Simulation summary

According to DFT-r2SCAN, LiCaMgSbTe (#156) has a compression modulus of 39 GPa.

According to DFT-r2SCAN, WRe₂N (#187) has a compression modulus of 395 GPa.

At the DFT-r2SCAN level, Fe₅Co₅Al₆Si₄ (#82) shows a compression modulus of 231 GPa.

According to r2SCAN+rVV10, MgAl(BO3)(CO3) (R3) has a compression modulus of 151 GPa.

According to DFT-r2SCAN, Si₃BAs₅ (#12) has a compression modulus of 34 GPa.

At the DFT-r2SCAN level, CuBO2 (I-4m2) shows a compression modulus of 222 GPa.

At the r2SCAN+U level, LN-type zinc metatitanate shows a compression modulus of 198 GPa.

At the DFT-r2SCAN level, Pd₃SnO₈ (#10) shows a compression modulus of 71 GPa.

According to r2SCAN+rVV10, Li₄FeH₆ (#167) has a compression modulus of 38 GPa.

At the r2SCAN+rVV10 level, GaSi2Se (P-3m1) shows a compression modulus of 47 GPa.

According to DFT-r2SCAN, indium(III) nitride (InN) (#223) has a compression modulus of 112 GPa. In experiments on InN (wurtzite, P63mc), the bulk modulus is 139 GPa (X-ray).

At the DFT-r2SCAN level, Zn2InPN4 (Pmn21) shows a compression modulus of 180 GPa.

According to DFT-r2SCAN, LiSc₃O (#221) has a compression modulus of 79 GPa.

At the DFT-r2SCAN level, Sc₈Hf₃TaN₁₂ (#12) shows a compression modulus of 239 GPa.

At the r2SCAN+rVV10 level, tin(II) sulfide (SnS) (#198) shows a compression modulus of 27 GPa. In the lab, SnS (Pnma) shows a bulk modulus of 36.6 GPa (synchrotron powder XRD under pressure).

According to DFT-r2SCAN, In2PbSnBi2 (P-6m2) has a compression modulus of 47 GPa.

At the r2SCAN+rVV10 level, In₄Ge(PF₆)₄Cl₂ (#5) shows a compression modulus of 14 GPa.

According to DFT-r2SCAN, Ba₃Bi₂O₆ (#139) has a compression modulus of 78 GPa.

According to r2SCAN+rVV10, Pb7Bi4Te13 (P-1) has a compression modulus of 32 GPa.

According to r2SCAN+rVV10, Lu₂ZrS₅ (#62) has a compression modulus of 97 GPa.

At the r2SCAN+rVV10 level, Ru₃Sn₄Sb₃ (#229) shows a compression modulus of 132 GPa.

At the DFT-r2SCAN level, Na₅Sr₆Mg₇ (#164) shows a compression modulus of 18 GPa.

At the DFT-r2SCAN level, Cs₈Zn₃BeTi₄O₁₆ (#1) shows a compression modulus of 57 GPa.

At the DFT-r2SCAN level, Li₃Mn₃Sn₂ (#12) shows a compression modulus of 50 GPa.

According to DFT-r2SCAN, VCr₃Si (#160) has a compression modulus of 153 GPa.

At the DFT-r2SCAN level, palladium(II) sulfide (PdS) (#131) shows a compression modulus of 111 GPa.

At the r2SCAN+rVV10 level, NaLiV₂Mo₂O₁₂ (#146) shows a compression modulus of 84 GPa.

At the DFT-r2SCAN level, ZnAl₁₀O₁₆ (#160) shows a compression modulus of 212 GPa.

At the r2SCAN+U level, Mg₇NiO₈ (#123) shows a compression modulus of 171 GPa.

At the DFT-r2SCAN level, Ta₂Mo₃ (#139) shows a compression modulus of 248 GPa.

According to DFT-r2SCAN, HfSn₆S₈ (#225) has a compression modulus of 52 GPa.

At the DFT-PBEsol level, LaPd₂Cd₃ (#191) shows a compression modulus of 95 GPa.